Formula & Symmetry & Functional & Remark & V/N [A^3/atom] & experimental value \\
\hline
Cd4Ge4As7P & R3m & PET-OMAD-S (machine-learned potential) & - & 25.3 & - \\
Mo$_{3}$WCr$_{2}$Pd$_{2}$N$_{2}$ & Fmmm, No. 69 & PBEsol & - & 12.6 & - \\
TiSi2-type TiGe$_{2}$ & - & LDA & - & 15.1 & volume 15.97 Å³/atom (diffraction) \\
BaMgAl$_{2}$ & C2/m, No. 12 & PBEsol & - & 28.7 & - \\
TiAl$_{6}$ & C2/m, No. 12 & EAM (force field) & - & 16.4 & - \\
IrPb$_{4}$ & P4/nbm, No. 125 & r²SCAN & - & 26.8 & - \\
Cu$_{2}$CdSiS$_{3}$Se & Cm, No. 8 & r²SCAN & - & 19.9 & - \\
chalcopyrite AgGaSe$_{2}$ & - & PBEsol & - & 24.3 & volume 24.42 Å³/atom (diffraction) \\
SrAc2S2H4 & I4/mmm & PBEsol & - & 18.4 & - \\
Ag$_{2}$Au$_{6}$Ga$_{2}$Sb & Cm, No. 8 & PBEsol & - & 17.5 & - \\
MnPt$_{4}$Fe$_{5}$ & P4/m, No. 83 & PBEsol & - & 13.3 & - \\
Fe$_{9}$Al$_{2}$Ga & P-3m1, No. 164 & r²SCAN & - & 12.1 & - \\
Dy$_{2}$CuGa & P4/mmm, No. 123 & MACE-MPA-0 (machine-learned potential) & not the ground state & 21.9 & - \\
A15 Nb$_{3}$Ge & - & LDA & - & 16.6 & volume 17.25 Å³/atom (diffraction) \\
K$_{4}$CuAgSbBi & Cm, No. 8 & PBEsol+U & - & 33.2 & - \\
CuAgIn$_{2}$Te$_{4}$ & Pm, No. 6 & PET-MAD-S 1.6 (machine-learned potential) & - & 31.9 & - \\
InGa$_{2}$AsSb$_{2}$ & Imm2, No. 44 & HSE06 & - & 28.7 & - \\
Ba$_{2}$ZrMnO$_{6}$ & Fm-3m, No. 225 & r²SCAN & not the ground state & 13.2 & - \\
rocksalt ZrN & - & OFR2 & - & 11.9 & volume 11.99 Å³/atom (diffraction) \\
Zr$_{6}$RuIn$_{2}$ & P-62m, No. 189 & r²SCAN & - & 22.0 & - \\
La4Te2SeS & P2/m & PBEsol & - & 29.1 & - \\
CoAg$_{3}$Cu$_{2}$ & C2/m, No. 12 & EAM (force field) & - & 14.7 & - \\
TaNbIrAl$_{3}$ & P6$_{3}$mc, No. 186 & r²SCAN & - & 15.3 & - \\
HfTiS$_{4}$ & Imma, No. 74 & MACE-MPA-0 (machine-learned potential) & - & 21.7 & - \\
SnGe$_{2}$SiSe$_{8}$ & P2, No. 3 & MS1 & - & 30.4 & - \\
ZnAs2 & Pna21 & PET-OMat-S+D3(BJ) (machine-learned potential) & - & 23.4 & ZnAs2 (P21/c): volume 23.29 Å³/atom (diffraction) \\
LaScO$_{2}$Se & Cmcm, No. 63 & PBEsol & - & 17.5 & - \\
ScNiC$_{2}$ & P4/nmm, No. 129 & r2SCAN+rVV10 & - & 10.1 & - \\
Ta$_{5}$Mo & Cmmm, No. 65 & PET-OMAD-S (machine-learned potential) & - & 17.2 & - \\
AlBNP & P3m1, No. 156 & HSE06 & - & 11.4 & - \\
Hf4CoZn & P4/mmm & r2SCAN+rVV10 & - & 18.4 & - \\
Ti$_{4}$TaRu & C2/m, No. 12 & r²SCAN & - & 16.3 & - \\